First-principles data

Calculations on La₂Fe₂Al₂C (lanthanum iron aluminum carbide) (C2/m) (biaxially strained by +0.8% in the (001) plane) with r2SCAN yield a lattice constant a of 11.43 Å, a lattice constant b of 4.206 Å, a lattice constant c of 7.446 Å, a density of 5.602 g/cm³, a mean distance to the nearest neighbour of 2.231 Å and a shortest distance from Al to its first shell of neighbours of 2.395 Å. Calculations on MgTa2O6 (C2/m) with MACE-MPA-0 (machine-learned potential) yield a volume of 12.8 Å³ per atom. When MgTa2O6 (P42/mnm) is measured, the volume is 11.38 Å³/atom (diffraction). With r2SCAN, we obtain for CaNiAg (Imma) a resistivity at 300 K of 18.0 μΩ cm. Calculations on NbRu₄Zn₂Ge (niobium ruthenium zinc germanide) (P4/mmm) with optB88-vdW yield a volume of 14.4 Å³ per atom. Calculations on Na₃TeO₄Cl (P4̄3m) with PBEsol yield a shear modulus (Hill average) of 7.75 GPa, a Young's modulus (Hill average) of 21.62 GPa, an elastic constant C11 of 50.99 GPa, an elastic constant C12 of 25.65 GPa and an elastic constant C44 of 5.52 GPa. With HSE06, we obtain for Ag₂TlPO₄ (I4̄2m) a computed smallest direct gap of 3.378 eV. With MACE-MPA-0 (machine-learned potential), we obtain for Mn2CdHgS3Se (Pm) (remark: not the ground state) a lowest optical phonon at the zone centre (negative if imaginary) of 27.78 cm⁻¹. Calculations on Cu₂CdSiS₂Te₂ (C2) (-1% [001] uniaxial strain) with PET-OMat-S (machine-learned potential) (remark: without LO-TO splitting) yield a top optical phonon of 442 cm⁻¹. Calculations on Na₂AgCl₃ (sodium silver chloride) (Immm) ((001)-plane biaxial strain: +2%, cell clamped out of plane) with PBEsol yield an energy relative to the unstrained cell of 3.781 meV/atom and a mean in-plane stress, positive in tension of 1.356 GPa. With rVV10, we obtain for Hf₂TiSe₄S₂ (P1̄) a bulk modulus of 37 GPa. Calculations on K₂CaMgAs₂ (potassium calcium magnesium arsenide) (P4̄m2) with PET-OMat-S (machine-learned potential) yield a lowest optical phonon at the zone centre (negative if imaginary) of 70.71 cm⁻¹. Calculations on HfSnO₄ (hafnium tin oxide) (C2/c) (biaxially strained by +1.5% in the (100) plane) with r2SCAN yield a lattice constant a of 6.853 Å, a lattice constant b of 10.71 Å, a lattice constant c of 5.122 Å, a density of 8.637 g/cm³, a mean distance to the nearest neighbour of 2.035 Å and a shortest distance from O to its first shell of neighbours of 2.007 Å. With HSE06, we obtain for Ca₂FeO₃ (calcium iron oxide) (Immm) (remark: not the ground state) a computed band gap of 3.13 eV. Calculations on ZrTiPdIn intermetallic (P4mm) with PBEsol yield an elastic constant C33 of 169.8 GPa, an elastic constant C44 of 78.50 GPa, a Drude plasma energy (mean over directions) of 4.043 eV, a Drude plasma energy (in the basal plane) of 4.117 eV, a Drude plasma energy (along c) of 3.890 eV and a resistivity times mean free path, ρλ (mean over directions) of 11.44 10⁻¹⁶ Ω m². Calculations on defect chalcopyrite zinc aluminum selenide with LDA yield a computed smallest direct gap of 2.304 eV. Experimentally, it has a band gap of 3.52 eV (13 K, optical energy gap). Calculations on Mn3CoRu5Bi3 (Imm2) with PBEsol yield an energy of formation of 0.29 eV per atom. Calculations on ScLiSSe (R3m) with SevenNet-l3i5 (machine-learned potential) yield an energy of formation of -1.65 eV per atom. Calculations on Ca8SnGeP2 (I4/mmm) (at 1 GPa) with PBEsol yield a volume of 28.2 Å³ per atom. With r²SCAN+rVV10, we obtain for GeTiS2Se2 (P3m1) a density of states within about 0.4 eV of the Fermi level of 0.202 states/eV per atom. Calculations on AgAuAl₂O₄ (silver gold aluminum oxide) (P6̄m2) (superlattice, 1/1 stacking) with SCAN+rVV10 yield a mean electron mass of 0.57 electron masses. Calculations on InGa₃Te₃S (P3m1) (under 2 GPa pressure) with r²SCAN+D3(BJ) yield a lowest optical phonon at the zone centre (negative if imaginary) of 24.29 cm⁻¹. With BEEF-vdW, we obtain for CdPbTeO6 (P312) an elastic Debye temperature of 304.3 K. Calculations on MgCdZn₂Te₂Se₂ (C2) with PBEsol yield a volume of 27.5 Å³ per atom. With HSE06+BSE, we obtain for CaHOF (R3m) a binding energy of the lowest direct exciton of 1.360 eV, an energy of the lowest bright exciton of 5.420 eV and a refractive index at 589 nm with excitons of 1.553. With r2SCAN, we obtain for Pb₂Zn₃S₃Te₂ (R3m) a density of states within about 0.2 eV of the Fermi level of 0.112 states/eV per atom. Calculations on Sr₂LuPO₆ (Fm3̄m) with PBEsol yield an elastic Debye temperature of 566.5 K. With PET-OMat-S (machine-learned potential), we obtain for TaNbIr4Al6 (I4/mmm) a shear modulus (Hill average) of 101.3 GPa, a Young's modulus (Hill average) of 258.3 GPa, an elastic constant C11 of 311.3 GPa, an elastic constant C12 of 140.1 GPa, an elastic constant C13 of 138.9 GPa and an elastic constant C33 of 266.6 GPa. With r2SCAN, we obtain for Nb₅Ag intermetallic (Cmmm) (-3% [100] uniaxial strain) a longest distance from Nb to its first shell of neighbours of 3.418 Å and a mean transverse strain of 1.062 %. Calculations on InAl₂PAs₂ (I4̄m2) (under 2 GPa pressure) with PET-OMat-S (machine-learned potential) yield a volume of 23.7 Å³ per atom. Calculations on BaYB₂O₆ (R3̄) with HSE06 yield a lowest optical phonon at the zone centre (negative if imaginary) of 53.01 cm⁻¹. Calculations on Ba₃Al₂ intermetallic (P3̄m1) with PET-OMAD-S (machine-learned potential) (remark: doubtful: the cell is unstable against strain in DFT) yield an elastic constant C11 of 12.39 GPa, an elastic constant C12 of 29.39 GPa, an elastic constant C13 of 7.73 GPa, an elastic constant C33 of 36.00 GPa and an elastic constant C44 of 7.43 GPa. With DD-PBE0, we obtain for GaAl₃As₃Sb (R3m) a computed smallest direct gap of 1.123 eV.